compound & symmetry & case & method & remark & result & measured \\
\hline
rutile MgF2 & P42/mnm & -3.6% biaxial strain in the (001) plane & r2SCAN+D3(BJ) & - & calculated min. direct gap 8.392 eV & unstrained MgF2 (P42/mnm): band gap = 12.2 eV \\
Ti3MoSi3Ge & Pm & -1% biaxial strain in the (001) plane & DFT-PBEsol & - & mean density of states in a window of roughly ±0.2 eV centred on E_F 0.578 states/eV per atom; E_strained − E_unstrained 1.922 meV per atom; average in-plane stress (tensile positive) -1.734 GPa & - \\
Ti2Pb3C3Sn2 & P3m1 & - & DFT-PBEsol & - & mean atomic volume 20.4 Å³/atom & - \\
Rb₂AuMnCl₆ & No. 164 & - & DFT-PBE & - & mean atomic volume 28.4 Å³/atom & - \\
Sc₄In₃N₇ & No. 8 & - & DFT-PBEsol & - & reciprocal of the direction-averaged inverse hole effective mass 0.477 m₀ & - \\
Ni3TeO6 & R3 & - & DFT-PBEsol & not the ground state & E_form -0.82 eV per atom & formation enthalpy = -1265 kJ/mol (powder, 298 K, transpiration vapour pressure) \\
In₂Ga₃AlSb₆ & No. 156 & - & PET-OMAD-S+D3(BJ) (machine-learned potential) & without LO-TO splitting & highest-frequency Γ mode without LO–TO splitting 325 cm⁻¹ & - \\
WSSe & No. 160 & - & rev-vdW-DF2 & - & C33 47.35 GPa; C44 15.70 GPa; ν (Hill average) 0.217 & - \\
FePt & Imm2 & +5.4% shear strain between [100] and [010] & MACE-MPA-0 (machine-learned potential) & - & E_strained − E_unstrained 16.13 meV per atom; stress in shear 6.782 GPa & - \\
InGa₃Al₂P₆ & No. 8 & +1.6% (100) biaxial strain & HSE06@PBE & - & calculated min. direct gap 1.957 eV & - \\
GeZn₂O₃ & No. 8 & - & RPBE & - & E_form -1.14 eV per atom & - \\
ordered Ga₀.₅Al₁.₅BAs₃ & No. 8 & -1.5% (001) biaxial strain & revPBE & - & calculated min. direct gap 0.454 eV & - \\
trigonal GST & - & -2.4% (0001) biaxial strain & DFT (LDA) & - & mean atomic volume 28.1 Å³/atom & - \\
GaY3N4 & P-43m & - & PET-OMat-S (machine-learned potential) & without LO-TO splitting & highest-frequency Γ mode without LO–TO splitting 569 cm⁻¹ & - \\
cesium arsenide & No. 225 & - & DFT (LDA) & - & mean atomic volume 38.3 Å³/atom & Cs3As (P63cm): volume = 46.77 Å³/atom (293 K, diffraction) \\
Si₃Ge₂Sn & No. 156 & - & PET-MAD-S 1.6 (machine-learned potential) & - & mean atomic volume 23.3 Å³/atom & - \\
Fe₂CoPd & No. 123 & fixed Fe₂CoNi cell & rVV10 & - & net spin moment 1.83 μB/atom & - \\
BaCaHfZrO6 & I-4 & - & DFT-r2SCAN & - & mean atomic volume 13.8 Å³/atom & - \\
MgSn2Zn5Te8 & P3m1 & - & HSE06@PBE & - & calculated min. direct gap 1.563 eV & - \\
AgCu4CoSn2 & R3m & - & DFT-PBEsol & - & mass per unit volume 9.552 g/cm3; ⟨d_NN⟩ 2.558 Å; lattice parameter a 4.321 Å; lattice parameter c 21.24 Å; avg. NN distance at the Co site (8 neighbors) 2.588 Å & - \\
demicheleite-(Cl) (bismuth sulfochloride) & No. 62 & -1.5% [010] uniaxial strain & PBE+D3(BJ) & - & reciprocal of the direction-averaged inverse hole effective mass 0.692 m₀; E_strained − E_unstrained 1.050 meV per atom; uniaxial stress (tension positive) -0.821 GPa & - \\
Be3MgO4 & Amm2 & - & r2SCAN+rVV10 & - & calculated min. direct gap 5.903 eV & - \\
bismuth phosphate & No. 63 & +1.5% (010) biaxial strain & DFT-PBEsol & - & maximum distance from Bi to its first-shell neighbors 2.667 Å; strain along the (010) plane normal -0.707 % & - \\
InGaO₃ & No. 148 & -1.6% (0001) biaxial strain & DFT-PBEsol & - & mean atomic volume 11.0 Å³/atom & unstrained InGaO3 (P63/mmc): volume = 11.42 Å³/atom (diffraction) \\